Simulation summary

Task: estimate the GGA-PBEsol result for the niobium nitride NbN (No. 225) (remark: doubtful).
Answer: mean density of states in a window of roughly ±0.2 eV centred on E<sub>F</sub> 0.433 states/eV per atom, single-crystal elastic constant C11 716.2 GPa, Poisson's ratio (Hill) 0.321 and polycrystalline P-wave velocity 7.830 km/s
Experiment gives it a C11 of 608 GPa (295 K, neutron scattering) and a Poisson's ratio of 0.26 (sound velocity). Experiment gives NbN (hexagonal epsilon-NbN, P63/mmc) a longitudinal speed of sound of 8.77 km/s (ceramic, 300 K, ultrasonic interferometry).

Task: estimate the SCAN result for the sodium lanthanum tin oxide NaLaSn<sub>2</sub>O<sub>6</sub> (No. 121) (+2% biaxial strain in the (110) plane).
Answer: theoretical E<sub>g</sub> 2.3 eV

Q: What does GGA-PBE give for SnCSi<sub>2</sub>O<sub>8</sub> (No. 5)?
A: The min. Si–1NN distance is 1.634 Å and the longest Si–neighbour distance in the first coordination sphere is 1.656 Å.

Task: estimate the LDA+SOC result for NbSSe (P63mc).
Answer: theoretical E<sub>g</sub> 0.0 eV